| formula | symmetry | case | theory | remark | result | experiment |
|---|---|---|---|---|---|---|
| Hf6N7Nb | R-3m, No. 166 | - | PET-OMAD-S (machine-learned potential) | - | ΔEf -1.83 eV atom⁻¹ | - |
| Mg5O7Zn2 | R-3m, No. 166 | Al atom occupying a Mg lattice site (Al_Mg) (site 3 of 3), 6.67% Al-doped | PBEsol | - | length of lattice vector a 3.005 angstrom; lattice parameter c 51.41 angstrom; ⟨dNN⟩ (dopant site, 6-fold coordination) 1.975 angstrom; per-atom volume change ΔV/V0 1.237 % | - |
| Ga4P2AsSb | R3m | - | PBE | - | length of lattice vector a 4.063 angstrom; lattice parameter c 39.87 angstrom | - |
| Nb2O5 | Pmmn, No. 59 | - | PBEsol | - | average volume per atom 13.9 A^3/atom | Nb2O5 (C2/c): volume 11.91 Å³/atom (diffraction) |
| ordered InP0.5Sb0.5 | R3m, No. 160 | (11-20)-oriented surface, film thickness 4.4 Å | PBE | - | theoretical lowest direct band-gap energy E_dir 1.650 eV | - |
| HfS2Se2Sn | Pm, No. 6 | 2D slab, 2-layer-thick film | PET-OMAD-S+D3(BJ) (machine-learned potential) | - | energy of cleavage 0.60 J/m² | - |
| ordered Al0.5In0.25Ga0.25Se | - | neutral vacant Al site (Va_Al) (next to 1 In and 3 Se) in a sheet, 32-atom host supercell | PBEsol | doubtful: the moment doesn't fit the electron count, so bands are partly filled on this k-mesh | net μ_spin per cell 0.500 Bohr magnetons; largest atomic spin magnetic moment 0.030 Bohr magnetons | - |
| rock-salt MgS | Fm-3m | neutral S vacancy, 32-atom cell, Mg-rich | SevenNet-0 (machine-learned potential) | - | ΔEf 0.84 eV | - |
| ordered CdSe0.75Te0.25 | Cm, No. 8 | - | PBE | - | theoretical max. energy gap near EF 0.321 eV; theoretical gap between the highest occupied and lowest unoccupied levels 0.321 eV | - |
| Al2PAs | Cm | neutral Al vacancy (site 2 of 6), 48-atom cell, from the pure elements | LDA | doubtful: it includes the strain energy of another functional's geometry | ΔEf 4.50 eV | - |
| 3R-MoSe2 | R3m, No. 160 | 2D slab, 1 ML | rev-vdW-DF2 | doubtful | effective mass of electrons 0.55 mₑ | - |
| InPb | R-3m, No. 166 | - | PET-MAD-S 1.6 (machine-learned potential) | - | ΔEf 0.01 eV atom⁻¹ | InPb (alloy, Fm-3m): formation enthalpy 2.594 kJ/mol (315 K, liquid tin solution calorimetry) |
| Cr3Te | Fm-3m, No. 225 | - | MACE-MPA-0 (machine-learned potential) | - | average volume per atom 13.5 A^3/atom | - |
| AsGa3Sb2 | I-4m2, No. 119 | (1 0 0)-oriented surface, film thickness 8.5 Å | HSE06 | - | E_vac − E_CBM 3.81 eV | - |
| GeMn3 | P63/mmc, No. 194 | (0001)-oriented surface, film thickness 8.3 Å | PBE | - | average nearest-neighbor distance 2.510 angstrom; geometric slab thickness excluding atomic radii 6.630 angstrom; minimum nearest-neighbour distance 2.474 angstrom | - |
| AlGaP2 | P-4m2 | - | optB88-vdW | - | average volume per atom 21.3 A^3/atom | - |
| N2SiZn | P3m1, No. 156 | biaxially strained by +3.6% in the ordered crystal's own (0001) plane | PBEsol | - | length of lattice vector a 3.153 angstrom; lattice parameter c 5.126 angstrom | - |
| FeSb2 | Pnnm, No. 58 | (0 0 1)-oriented surface, film thickness 4.7 Å | LDA | doubtful | DOS near EF (about ±0.2 eV) 1.148 states/eV per atom | - |
| TiB | Pnma | Hf substituting for Ti, 1 in 16 | PBEsol | - | DOS near EF (about ±0.4 eV) 0.533 states/eV per atom | - |
| SiO2 | P6222 | - | PBE | doubtful: it includes the strain energy of another functional's geometry | ΔEf -2.59 eV atom⁻¹ | SiO2 (alpha, P3121): formation enthalpy -910.94 kJ/mol (298 K) |
| CdCoF4 | Cmmm, No. 65 | (0 1 0)-oriented surface, film thickness 6.9 Å | MACE-MPA-0 (machine-learned potential) | - | E_surf 0.37 J/m² | - |
| GeSiSn | P3m1, No. 156 | - | r²SCAN | doubtful | DOS near EF (about ±0.2 eV) 0.021 states/eV per atom | - |
| Ti2CN | Cmmm | - | r²SCAN | - | theoretical Eg 0.00 eV | - |
| Li7Ag2N3 | R-3m | - | PBE | - | ΔEf -0.26 eV atom⁻¹ | - |
| Sr2Sc2CAs2 | P-6m2 | - | PBEsol | - | DOS near EF (about ±0.4 eV) 0.360 states/eV per atom | - |
| ordered Hf0.5Zr0.5O2 | Pban, No. 50 | - | PET-OMAD-S (machine-learned potential) | - | average volume per atom 11.0 A^3/atom | - |
| BaCuO3 | P63/mmc, No. 194 | - | AM05 | - | total magnetic moment per atom 0.00 μ_B/atom | - |
| S3Sb2 | Pnma, No. 62 | 2D slab, 2-layer-thick film | PET-OMAD-S+D3(BJ) (machine-learned potential) | - | energy of cleavage 0.86 J/m² | - |
| Au2Ca2Pb | P4/mbm, No. 127 | (1 0 0)-oriented surface, film thickness 4.0 Å | r²SCAN | - | WF 3.27 eV | - |
| ordered KI0.5Cl0.5 | P4/mmm, No. 123 | - | PBE+SOC | - | average volume per atom 40.0 A^3/atom | - |
| monoclinic O2Zr | P21/c, No. 14 | Y atom occupying a Zr lattice site (Y_Zr), 1 in every 8 substituted | revTPSS | doubtful: it includes the strain energy of another functional's geometry | substitution energy E_sub 2.34 eV | - |
| MoP | P63/mmc, No. 194 | (10-10)-oriented surface, film thickness 11.1 Å | PBEsol | - | DOS near EF (about ±0.2 eV) 0.528 states/eV per atom | - |